DFT results

## Ti2InC in P63/mmc, +2.4% biaxial strain in the (10-10) plane
DFT-PBEsol results
volume: 15.2 Å³/atom

## Sn₂O₃ in C2/m, (001) in-plane biaxial strain of +1%
r2SCAN+D3(BJ) results
energy relative to the unstrained cell: 1.200 meV/atom
mean in-plane stress, positive in tension: 1.206 GPa

## MnGa₄ in Im3̄m
DFT (LDA) results
density of states within about 0.4 eV of the Fermi level: 0.496 states/eV per atom
largest spin moment on one atom: 0.727 μB
lab value: ordered moment = 0.8 μB (for Mn, at 1.5 K, by neutron powder diffraction, on a polycrystal)

## ZrRuZn in P6̄2m
PET-OMat-S (machine-learned potential) results
shear modulus (Hill average): 44.90 GPa
Young's modulus (Hill average): 122.2 GPa
elastic constant C11: 212.2 GPa
elastic constant C12: 142.0 GPa
elastic constant C13: 107.6 GPa
elastic constant C33: 187.3 GPa

## CaGe₃S₄ in Pm, (010) in-plane biaxial strain of +1.2%
BEEF-vdW results
volume: 23.3 Å³/atom

## LiHgBiF₆ in P3
vdW-DF3-opt1 results
electron effective mass: 1.68 m_e

## SnMgSe₂ in P6₃mc, -0.8% axial strain in the [11̄00] direction
rVV10 results
lowest optical phonon at the zone centre (negative if imaginary): 20.19 cm⁻¹

## CdHg3S3Te in R3m
r2SCAN+SOC results
formation energy: -0.35 eV/atom